revPBE predicts that Mo4O5 [I4/m] has a theoretical bandgap of 0.0 eV.
PBE predicts that In2BSb3 [Imm2] (uniaxially strained by -2.4% along [001]) has a DOS within ~0.2 eV of E_F of 0.071 states/eV per atom.
PBEsol predicts that zinc telluride [P6_422] has an average volume per atom of 25 A^3/atom. In the lab, ZnTe (F-43m) shows a volume of 28.08 Å³/atom (diffraction).
PET-OMat-S (machine-learned potential) predicts that ScBi2FeO6 [R3] (+6.75% shear strain between [11-20] and [0001]) (remark: not the ground state) has a strain-induced change in total energy of 8.526 meV atom⁻¹ and a shear stress of 2.965 GPa.
PBE+D3(BJ) gives MoSeTe [P-6m2] a directionally averaged hole effective mass (harmonic mean) of 0.786 m_e, a Voigt–Reuss–Hill shear modulus of 41.42 GPa, a Hill Young's modulus E_H of 98.50 GPa, a C11 of 161.0 GPa and a C12 of 35.01 GPa.
GFN1-xTB (tight binding) gives ordered Ge0.4Si0.6 [R3m] ((0001) plane strained biaxially by +3%) an average volume per atom of 24 A^3/atom.
r2SCAN predicts that ordered Mg0.25Cd0.25Zn0.5S [P3m1] ((0001) in-plane biaxial strain of +1.5%, no out-of-plane cell relaxation) has a CBM effective mass of 0.20 m_e.
PBE gives ZrGe3O8 [Cmmm] (fixed ZrTi3O8 cell) an average nearest-neighbor distance ⟨d_NN⟩ of 1.962 Å and a ⟨d_NN⟩ (Ge site, 6-fold coordination) of 1.979 Å.
r2SCAN gives Fe3Sn [P6_3/mmc] (ferromagnetic (0001) sheets with alternating magnetization) a DOS within ~0.2 eV of E_F of 0.731 states/eV per atom and a maximum local spin moment of 2.534 μB. Measurements on Fe3Sn (D0_19, P63/mmc) find an ordered moment of 2.27 μB (for Fe, 77 K).
GLLB-SC predicts that chalcopyrite NaPN2 has a CBM effective mass of 0.91 m_e.
PBEsol predicts that MgInAlO4 [R3m] (uniaxially strained by -1% along [1-100]) has a strain-induced change in total energy of 0.593 meV atom⁻¹ and a σ_uniaxial (tensile > 0) of -1.681 GPa.
LDA gives Ti2N2O [Cc] ((001) plane strained biaxially by -2.4%) a theoretical bandgap of 1.5 eV.